First-principles data

Compound & Symmetry & System & Method & Result & lab value \\
\hline
LuScHfO5 & Cmc21 & Cl substituting for O (site 2 of 5), 1 in 20 & HSE06 hybrid DFT & calculated width of the largest electronic gap close to E$_F$ 2.890 eV; calculated energy gap between occupied and unoccupied states 1.576 eV; net spin magnetization integrated over the cell 1 μB; maximum local spin moment 0.058 μB & - \\
InSc$_3$Y$_2$N$_6$ & #6 & Hf$_{Sc}$ (site 1 of 3), 1 in 6 & vdW-DF3-opt2 & calculated width of the largest electronic gap close to E$_F$ 0.368 eV; calculated energy gap between occupied and unoccupied states 0.000 eV & - \\
Si$_6$C$_5$Ge & #21 & Ge$_{Si}^{×}$ (3-fold site), 72-atom cell & HSE06 hybrid DFT & calculated width of the largest electronic gap close to E$_F$ 0.907 eV; calculated energy gap between occupied and unoccupied states 0.907 eV & - \\
BaTeO4 & P21/c & S substituting for O (site 2 of 4), 1 in 32 & DFT-LDA & calculated width of the largest electronic gap close to E$_F$ 2.196 eV; calculated energy gap between occupied and unoccupied states 2.196 eV & - \\
NiPtTi$_2$Ge$_2$ & #6 & Vac$_{Ge}^{×}$ (site 4 of 8), 48-atom cell & HISS & calculated width of the largest electronic gap close to E$_F$ 0.213 eV; calculated energy gap between occupied and unoccupied states 0.088 eV & - \\
Ga5Al3As8 & P-4m2 & Bi substituting for As (next to 1 Al and 3 Ga), 1 in 32 & DFT-LDA & calculated width of the largest electronic gap close to E$_F$ 0.639 eV; calculated energy gap between occupied and unoccupied states 0.639 eV & - \\
wurtzite indium arsenide & #186 & Lu$_{In}$, 1 in 18 & r2SCAN meta-GGA & calculated width of the largest electronic gap close to E$_F$ 0.359 eV; calculated energy gap between occupied and unoccupied states 0.359 eV & InAs (wurtzite, P63mc): band gap = 0.48 eV (nanostructure, 10 K, polarized photocurrent spectroscopy) \\
Ca2LaNbO6 & Pc & Se substituting for O (site 6 of 6), 1 in 24 & HSE06 hybrid DFT & calculated width of the largest electronic gap close to E$_F$ 4.259 eV; calculated energy gap between occupied and unoccupied states 4.259 eV & - \\